First-principles data

Calculations on V4Fe5Ga [P4/mmm] with DFT-r2SCAN (remark: doubtful) yield a volume of 12.6 Å³ per atom.
With DFT-PBEsol, we obtain for CaYRh2 [P4/mmm] a volume of 19.3 Å³ per atom.
Calculations on Sc5Ru4Rh [P4/mmm] with DFT-r2SCAN yield a volume of 16.3 Å³ per atom.
Calculations on ThIrAl [P-62m] with DFT-r2SCAN yield a volume of 20.6 Å³ per atom.
Calculations on Ba2Bi [I4/mmm] with DFT-r2SCAN yield a volume of 45.3 Å³ per atom.
Calculations on WMo2Al [P4_2/mmc] with DFT-HSE06 yield a volume of 15.0 Å³ per atom.
Calculations on tellurium [Pm-3m] with DFT-r2SCAN yield a volume of 32.5 Å³ per atom. In experiments on Te (P3121), the volume is 33.94 Å³/atom (diffraction).
Calculations on Sc2RuZn2 [I4/mmm] with PET-MAD-S 1.6 (machine-learned potential) (remark: doubtful: it relaxed to a cell whose proportions differ from the given one's by over 8%) yield a volume of 16.7 Å³ per atom.
Calculations on NiPtSn [P2_1/m] with PET-OMat-S (machine-learned potential) yield a volume of 16.6 Å³ per atom.
With DFT-PBEsol, we obtain for Cu2AlTeSe2 [Cmc2_1] a volume of 22.4 Å³ per atom.
With EAM (force field), we obtain for Ag3Cu2 [P4/mmm] a volume of 14.9 Å³ per atom.
With DFT-PBEsol, we obtain for Ti4MnBi2 [I4/mcm] a volume of 19.0 Å³ per atom.
Calculations on ordered AlP0.8As0.2 [Cm] with DFT-PBEsol yield a volume of 20.9 Å³ per atom.
With DFT-PBEsol, we obtain for LuZnPO [C2/m] a volume of 15.5 Å³ per atom.
Calculations on InAu3Sn [Pmmn] with PET-MAD-S 1.6 (machine-learned potential) yield a volume of 21.3 Å³ per atom.
With DFT-PBEsol, we obtain for TaMnNi5Rh [Pmmm] a volume of 11.8 Å³ per atom.